First-principles data

formula  space group  case  method  volume [Å³/atom]  experiment
silicon(IV) oxide  Pccn, #56  (100) in-plane biaxial strain of -0.8%  MACE-MPA-0 (machine-learned potential)  13.9  unstrained SiO2 (P3221): volume 12.55 Å³/atom (diffraction)